First-principles data

MnCoB2 (space group Pmn21); r2SCAN (remark: the magnetic order is undecided); maximum local moment m_max: 2.23 μ_B; net magnetization: 0.00 T; magnitude of the spin polarisation P at the Fermi energy: 0.00 %; energy of the lowest non-ferromagnetic order relative to the ferromagnetic state: -3 meV per magnetic atom; vs measured: Co0.5Mn0.5B (alloy, Pnma): saturation moment per atom = 0.4245 μB (VSM)
triclinic Ge2Te3 (space group P1); HSE06; calculated Eg: 1.65 eV
Li4Ti4Ni5Ge5 (space group I-4); r2SCAN+rVV10; formation energy from the elements: -0.61 eV/atom
rhombohedral LuScPtB3C3Bi (space group R3); r2SCAN; density: 7.83 g/cm³; decomposition energy (negative if stable): 125 meV per atom; cohesive energy per atom: 6.26 eV/atom
tetragonal Ti2HgCaO6 (space group I-42m); G0W0 with the Bethe-Salpeter equation (from r2SCAN) (remark: estimated for the indirect exciton, with the direct one at 2.63 eV); calculated G0W0+BSE optical gap: 2.53 eV
rhombohedral AmCuO2 (space group R-3m); r2SCAN+U; net magnetization: 0.00 Bohr magnetons per atom
CsAl(CN2)2 (space group P4122); r2SCAN; net magnetization: 0.00 Bohr magnetons per atom
Ge4Te3Se (space group R-3m); Boltzmann equation in r2SCAN+rVV10; relative coherence contribution to the lattice thermal conductivity at 300 K (BTE, r2SCAN): 6.67 %; r2SCAN Boltzmann-transport lattice thermal conductivity anisotropy (highest/lowest direction) at 300 K: 6.82; minimum over directions of the lattice thermal conductivity κl at 300 K from r2SCAN Boltzmann transport: 0.67 W/(m K); r2SCAN BTE mode-averaged phonon linewidth normalized by frequency at 300 K: 1.63 %; orientation-averaged phonon thermal conductivity at 300 K from r²SCAN Boltzmann transport calculations: 3.28 W/(m K)
orthorhombic Ag3Ge (space group Pmmn); r2SCAN; cell volume per atom: 17.4 A^3/atom
DySb (space group Fm-3m); phonons alone in PBEsol, at 300 K; 300 K mean free path of conduction electrons: 28.0 nm
SrCaSn (space group F-43m); r2SCAN; density: 3.47 g/cm³; decomposition energy (negative if stable): 74 meV per atom; cohesive energy per atom: 3.11 eV/atom
monoclinic TaBiCa2O6 (space group P21), (101) slab; r2SCAN; surface energy per unit area: 0.93 J/m2
rhombohedral MgBiSe2 (space group R-3m); r2SCAN+rVV10; density: 6.29 g/cm³; decomposition energy (negative if stable): 345 meV per atom; cohesive energy per atom: 3.02 eV/atom; N(EF): 0.59 per eV per atom
cubic Pb2Tl2O3 (space group I213); r2SCAN; net magnetization: 0.00 Bohr magnetons per atom
monoclinic Bi6TeO12 (space group C2/m); r2SCAN; formation energy from the elements: -1.20 eV/atom
Mg2TiS4 (space group Cmmm), start: HSE06; G0W0@HSE06; minimum direct G0W0 band gap (HSE06 starting point): 1.78 eV; difference between the lowest direct and fundamental band gaps (E_dir − Eg) from G₀W₀ on top of HSE06: 0.00 eV
rhombohedral Ga2GeTe2 (space group R3m), temperature: 600, bands: hse06, carriers: electrons, doping: 19; phonons at Γ and the response to a field (r2SCAN+rVV10); low-frequency dielectric constant used as input to AMSET: 11.1; effective polar optical phonon energy ħω_po: 24 meV
trigonal SnCsSb (space group P3m1); r2SCAN; cell volume per atom: 41.7 A^3/atom
orthorhombic Pt3RhW2 (space group Pmn21); r2SCAN; shear modulus: 117 GPa; Young's modulus E: 312 GPa
tetragonal scheelite VBiO4; r2SCAN+U with the gap of HSE06, with independent particles; Im(ñ) of the film at 248 nm: 1.05; optical constant n of the film at a wavelength of 248 nm: 2.93
tetragonal PbSiF6 (space group P42/mcm); HSE06; calculated direct band gap: 7.16 eV; calculated SOC-corrected band gap: 6.54 eV
hexagonal MoWSe2S2 (space group P-6m2), carriers: electrons; PBEsol, with HSE06's band energies; relative contribution of acoustic phonons to the resistivity for conduction electrons, to the nearest 5 per cent: 30 %; n-type density-of-states effective mass from HSE06 bands: 1.46 m0
KCrF3 (space group Pnma); harmonic phonons (r2SCAN, with PBEsol+U's Born charges); lowest Γ-point optical phonon frequency (r2SCAN, negative if imaginary): -13 1/cm; ω_max(Γ) (r2SCAN, no LO-TO splitting): 517 1/cm; lowest r2SCAN phonon frequency at zone-boundary points q = G/2 (negative if imaginary): 36 1/cm; maximum phonon wavenumber at the r2SCAN level: 595 1/cm
Al4Sb3As (space group P-43m); r2SCAN+rVV10; density: 4.14 g/cm³; decomposition energy (negative if stable): 25 meV per atom; cohesive energy per atom: 3.61 eV/atom